{"formula": "SnSSe", "sg": "P6_3mc, hexagonal", "xc": "r2SCAN+D3(BJ)", "unit cell dimension a [angstrom]": 3.742, "unit cell dimension c [angstrom]": 12.22, "crystallographic density Dx [g/cm³]": 5.150, "mean NN distance [angstrom]": 2.628, "mean interlayer distance [angstrom]": 6.110}
{"formula": "In4B4P2Sb3As3", "sg": "Fmm2", "xc": "r²SCAN", "E_f [eV per atom]": 0.11}
{"formula": "TlCrC2O6", "sg": "R-3, rhombohedral", "xc": "r²SCAN", "largest local magnetic moment (spin contribution) [Bohr magnetons]": 2.588}
{"formula": "CsSnF3 (cesium tin fluoride)", "sg": "Pnma, orthorhombic", "case": "neutral fluorine vacancy (V_F) (site 2 of 3), 40-atom cell", "xc": "PBEsol", "net spin magnetisation per cell [Bohr magnetons]": 1, "largest local magnetic moment (spin contribution) [Bohr magnetons]": 0.104}
{"formula": "intermetallic Pt2Au", "sg": "P-3m1, trigonal", "case": "(0001) face, 13.9 Å film", "xc": "HSE06", "E_vac − EF [eV]": 5.87}
{"formula": "LaAgOSe", "sg": "P4/nmm, tetragonal", "case": "(100) face, 4.1 Å film", "xc": "r2SCAN+D4", "E_surf [J/m2]": 0.88}
{"formula": "rubidium potassium selenide RbKSe5", "sg": "Cm, monoclinic", "xc": "LDA", "theoretical largest spacing between adjacent energy levels near the Fermi level [eV]": 0.691, "theoretical electronic gap between occupied and empty levels [eV]": 0.691}
{"formula": "intermetallic TiVMoCo", "sg": "P4mm, tetragonal", "case": "(110) face, 10.6 Å film", "xc": "HSE06", "E_vac − EF [eV]": 4.41}
{"formula": "SrTaNO2", "sg": "I4cm, tetragonal", "case": "neutral oxygen vacancy (V_O), 40-atom cell", "xc": "HSE06", "theoretical largest spacing between adjacent energy levels near the Fermi level [eV]": 1.616, "theoretical electronic gap between occupied and empty levels [eV]": 0.999, "lab value": "undoped SrTaNO2 (alloy, I4/mcm): band gap = 2.16 eV (diffuse reflectance)"}
{"formula": "Bi2SSe2", "sg": "C2/m, monoclinic", "xc": "rVV10", "polycrystalline shear modulus in the Voigt-Reuss-Hill approximation [GPa]": 22.04, "aggregate Young's modulus Y (VRH) [GPa]": 55.51, "Poisson's ratio (Voigt–Reuss–Hill average)": 0.260}
{"formula": "NaPSe3", "sg": "C2/m", "case": "(010) surface, 7.7 Å film", "xc": "GAM", "theoretical minimum direct energy gap [eV]": 1.420}
{"formula": "intermetallic FeCo4Pt", "sg": "P6/mmm, hexagonal", "case": "(10-10) face, 10.4 Å film", "xc": "HSE06", "E_vac − EF [eV]": 4.28}
{"formula": "TaAlSi", "sg": "P3212", "case": "(0001) surface, 11.2 Å film", "xc": "WC", "DOS within ~0.2 eV of EF [states/eV per atom]": 0.503}
{"formula": "intermetallic RuCu3Al8", "sg": "C222, orthorhombic", "case": "neutral aluminum vacancy (V_Al) (next to 11 Al and 4 Cu), 36-atom cell", "xc": "PBEsol", "DOS within ~0.4 eV of EF [states/eV per atom]": 0.389}
{"formula": "sodalite-type tetracalcium trialuminate", "xc": "HSE06", "unit cell dimension a [angstrom]": 8.798, "lab value": "a = 8.821 Å (powder diffraction)"}
{"formula": "Cd2HgSeTe2", "sg": "P3m1, trigonal", "case": "neutral cadmium vacancy (V_Cd) (next to 4 Se), 36-atom cell, from the pure elements", "xc": "r2SCAN+D3(BJ)", "remark": "doubtful: it includes the strain energy of another functional's geometry", "energy of formation [eV]": 3.45}
{"formula": "rubidium lithium rhodium bromide Rb2LiRhBr6", "sg": "P-3m1, trigonal", "case": "(11-20) face, 7.3 Å film", "xc": "HISS", "theoretical minimum direct energy gap [eV]": 3.887}
{"formula": "La2CoPtGe4", "sg": "Amm2", "case": "(010) surface, 8.6 Å film", "xc": "r²SCAN", "mean NN distance [angstrom]": 2.558, "film thickness (nucleus to nucleus) [angstrom]": 6.889, "separation of the closest pair of atoms [angstrom]": 2.295}
{"formula": "ordered Cd0.125Hg0.5Zn0.375S", "sg": "P3m1, trigonal", "case": "neutral mercury vacancy (V_Hg) (site 3 of 4), 48-atom cell, from the pure elements", "xc": "r2SCAN+D3(BJ)", "remark": "doubtful: it includes the strain energy of another functional's geometry", "energy of formation [eV]": 2.62}
{"formula": "BiAs2S4", "sg": "P1, triclinic", "case": "tellurium incorporated on the arsenic sublattice (Te_As) (site 4 of 4), 1 in 8", "xc": "MS-PBEl", "net spin magnetisation per cell [Bohr magnetons]": 0.999, "largest local magnetic moment (spin contribution) [Bohr magnetons]": 0.285}
{"formula": "intermetallic Co2Pd3Ni4", "sg": "C2/m, monoclinic", "case": "(001) face, 11.0 Å film", "xc": "PBEsol+DMFT", "max. long-lived d moment (PM state) [Bohr magnetons]": 1.808, "largest instantaneous d-shell moment m_inst [Bohr magnetons]": 1.952}
{"formula": "intermetallic RhCo2Ni", "sg": "P4mm, tetragonal", "case": "(110) face, 5.4 Å film", "xc": "rMS-RPBEl", "E_vac − EF [eV]": 4.49}
{"formula": "intermetallic BaCaIrGa", "sg": "R3m, rhombohedral", "case": "neutral calcium-on-barium antisite (Ca_Ba), 28-atom cell", "xc": "r2SCAN+SOC", "DOS within ~0.4 eV of EF [states/eV per atom]": 0.745}
{"formula": "MgNi6In5", "sg": "C2/m", "xc": "SevenNet-l3i5 (machine-learned potential)", "E_f [eV per atom]": -0.15}